Computed values

Ag2GeS4Sb (Pmn2_1) by PET-OMAD-S (machine-learned potential) → V/N 22.1 Å³/atom
Co2Cu2Ni (I4mm) by DFT (PBEsol) → V/N 10.8 Å³/atom
iron disilicide (FeSi2) (P4/mmm) by DFT (r2SCAN) → V/N 12.2 Å³/atom; vs experiment: volume 12.47 Å³/atom (diffraction)
HfTe6Ti2Zr (Pm) by PET-OMat-S (machine-learned potential) → V/N 26.6 Å³/atom
In3Li2NaNb3Rh3 (Imm2) by SevenNet-l3i5 (machine-learned potential) → V/N 16.7 Å³/atom
Sc4SbTeSeS (P2/m) by DFT (PBEsol) → V/N 21.2 Å³/atom
Ag3Sn (I4/mmm) by r2SCAN+D3(BJ)-ATM → V/N 18.6 Å³/atom; vs experiment: Ag3Sn (Pmmn): volume 18.49 Å³/atom (diffraction)
Al2NbNiRu2 (Amm2) by r2SCAN+rVV10 → V/N 13.7 Å³/atom
Co3Ni2Rh (Pm) by DFT (PBEsol) (remark: doubtful: it relaxed to a cell whose proportions differ from the given one's by over 8%) → V/N 11.1 Å³/atom
CsS2Tm (R-3m) by SevenNet-0 (machine-learned potential) → V/N 28.7 Å³/atom
Cd2GeO6Si (R3) by hybrid DFT (HSE06) → V/N 10.9 Å³/atom
Cs4Mg2Cd2SbAs3 (Fmm2) by DFT (r2SCAN) → V/N 32.9 Å³/atom